Computed values

At the DFT-HSE06 level, TiSiO4 (titanium orthosilicate) (P2, No. 3) (-1% biaxial strain parallel to (001)) shows a computed Eg^dir of 5.819 eV.

At the DFT-r2SCAN level, ordered TlTa0.5Nb0.5O3 (P4/mmm, No. 123) (uniaxial strain ∥ [110]: +1%) shows a computed Eg^dir of 0.251 eV.

According to DFT-PBEsol, ordered Ga0.8Al0.2As (I-4m2, No. 119) (lattice parameters set to Ga4AlP5 values) has a computed Eg^dir of 1.167 eV. Experimentally, Ga0.8Al0.2As (alloy, F-43m) has a band gap of 1.7 eV (film, host layers of quantum well solar cell).

At the DFT-PBE level, ZrPbO2Se (P4/mmm, No. 123) (P = 7.5 GPa) shows a computed Eg^dir of 0.977 eV.

According to DFT-PBEsol, ordered Hf0.5Zr0.5SiO4 (Pmm2, No. 25) has a computed Eg^dir of 3.066 eV.

According to HSE06@PBE, ordered Ge0.5Sn0.5ZrO4 (Amm2, No. 38) has a computed Eg^dir of 3.180 eV.

At the PBE0@PBE level, ordered Sn0.25Si0.75O2 (P3m1, No. 156) shows a computed Eg^dir of 5.939 eV.

According to DFT (LDA), ordered WS0.5Se1.5 (P3m1, No. 156) (biaxially strained by +1.5% in the (0001) plane, cell otherwise fixed) has a computed Eg^dir of 1.126 eV.

According to HSE06@PBE, GaInS3 (R3c, No. 161) (strained +4.5% in shear between [11-20] and [1-100]) (remark: doubtful: the step to a band edge, which was taken from another method's bands, may not hold here) has a computed Eg^dir of 1.057 eV. As measured, unstrained GaInS3 (P61) has a band gap of 2.73 eV (imaging spectroscopic ellipsometry).

According to DFT-PBEsol, calcite-type indium orthoborate has a computed Eg^dir of 3.329 eV.

According to B3LYP, Al3As2Sb (I-4m2, No. 119) (biaxially strained by +2% in the (001) plane, cell otherwise fixed) has a computed Eg^dir of 2.220 eV.

At the GW (G₀W₀@PBEsol) level, AlGa2P3 (I-4m2, No. 119) (lattice parameters set to Ga2AlAs3 values) shows a computed Eg^dir of 1.990 eV.

At the rSCAN level, ZrSiO4 (Cmmm) shows a computed Eg^dir of 1.995 eV.

At the DFT-PBEsol level, AgCsO (I4/mmm, No. 139) (P = 4 GPa) shows a computed Eg^dir of 1.236 eV.

According to GW (G₀W₀@PBE), V2LaLiO7 (I-4m2, No. 119) has a computed Eg^dir of 1.906 eV.

According to rev-vdW-DF2, WGeSiO6 (P2, No. 3) (+0.8% biaxial strain parallel to (010)) has a computed Eg^dir of 2.825 eV.

At the HSE06@PBE level, ZnPbSSe (R3m, No. 160) shows a computed Eg^dir of 2.109 eV.

According to DFT-PBEsol, ordered YSc0.5In0.5N2 (R3m, No. 160) (+1.2% biaxial strain parallel to (11-20)) has a computed Eg^dir of 1.319 eV.

According to HSE06@PBE, NbOCl3 (P-421m) has a computed Eg^dir of 4.584 eV.

According to PBE+D4, monoclinic sodium hydroxide (+2% biaxial strain parallel to (001)) has a computed Eg^dir of 3.070 eV.

According to PBE0@PBE, Cd3S2Se (P3m1, No. 156) (-1% biaxial strain parallel to (0001)) has a computed Eg^dir of 2.207 eV.

According to HSE06@PBE, PtS2 (platinum(IV) sulfide) (P63mc, No. 186) has a computed Eg^dir of 1.652 eV.

At the DFT-PBEsol level, Li2CO3 (P63/m) shows a computed Eg^dir of 5.298 eV. As measured, Li2CO3 (C2/c) has an optical gap of 7.5 eV (roughly, between 7.1 and 7.6 eV by the onset's assumed shape, at 295 K, by reflection electron energy loss spectroscopy).

According to DFT-PBEsol, galena (lead sulphide) has a computed Eg^dir of 0.315 eV. In experiments on PbS (Fm-3m), the smallest direct gap is 0.41 eV (rocksalt, 300 K, direct).

At the DFT-PBE level, ordered Ga0.5Al0.5As (Pmn21, No. 31) shows a computed Eg^dir of 0.941 eV.

According to DFT (LDA), cubic gallium antimonide (remark: doubtful: the gap is so narrow that the bands may be crossed or inverted) has a computed Eg^dir of 0.131 eV. In experiments on GaSb (F-43m), the band gap is 0.7 eV (cubic, 300 K).

At the HSE06@PBE level, perovskite potassium tantalum oxide shows a computed Eg^dir of 4.471 eV. When it is measured, the smallest direct gap is 4.35 eV (single crystal, spectroscopic ellipsometry).

According to DFT-HSE06, double perovskite Pb2ScSbO6 has a computed Eg^dir of 4.056 eV.

According to DFT-PBE, zinc-blende ZnS (F-43m) (+1.6% biaxial strain in the (001) plane) has a computed Eg^dir of 2.090 eV. In experiments on unstrained ZnS (zincblende, F-43m), the band gap is 3.66 eV (300 K).

At the rSCAN level, Rb2S (Pnma) shows a computed Eg^dir of 2.631 eV.

According to PBE0@PBE, an isolated sheet of GaAl2In3Se6 has a computed Eg^dir of 3.337 eV.

According to GW (G₀W₀@PBE), ordered W0.5Mo0.5SeTe (P3m1, No. 156) (remark: doubtful) has a computed Eg^dir of 1.587 eV.